Calculated properties

We ran TASK on trigonal Au₂ZnGa₂(0001) [No. 164] (10.5 Å thick film) and found that its calculated band gap E_g is 0.0 eV. When a (010) surface slab of Ca₂VO₄ (~14 Å thick, indexed on the ordered crystal's axes, outermost Ca replaced by Sr) is calculated with DFT-HSE06, the calculated band gap E_g is 2.5 eV. We ran vdW-DF-C09 on hexagonal LaPt₂Ga(101̄0) [No. 194] (15.2 Å thick film) and found that its calculated band gap E_g is 0.0 eV. We ran DFT-PBEsol on orthorhombic ordered W₀.₂₅Mo₀.₇₅C(100) [No. 31] (7.2 Å thick film) and found that its calculated band gap E_g is 0.0 eV. When the (11-20) surface of Cd2Zn3STe4 [R3m] (8.6 Å film) is calculated with DFT-r2SCAN, the calculated band gap E_g is 2.0 eV. We ran DD-r²SCANH on Bi2OS2 [C2/m] and found that its calculated band gap E_g is 2.2 eV. In experiments on Bi2OS2 (tetragonal layered, CeOBiS2 type, P4/nmm), the band gap is 0.99 eV (powder, diffuse reflectance). When the (100) surface of Ga8Al3 [C2/m] (4.3 Å film) is calculated with DFT-HSE06, the calculated band gap E_g is 0.0 eV. We ran HISS on B1 strontium sulphide and found that its calculated band gap E_g is 3.9 eV. In experiments on it, the band gap is 4.3 eV (rock salt, indirect). We ran DFT-r2SCAN on a (110) surface slab of MgHfZrAg (≈9-Å-thick layer) and found that its calculated band gap E_g is 0.0 eV. When monoclinic ordered Si₁.₅Ge₀.₅C [No. 8] is calculated with DFT-r2SCAN, the calculated band gap E_g is 0.0 eV. We ran OFR2 on orthorhombic W₅Ta₃Mo [No. 44] and found that its calculated band gap E_g is 0.0 eV. We ran DFT-HSE06 on the (10-10) surface of Ba2SrAu6 [P6/mmm] (14.3 Å film) and found that its calculated band gap E_g is 0.0 eV.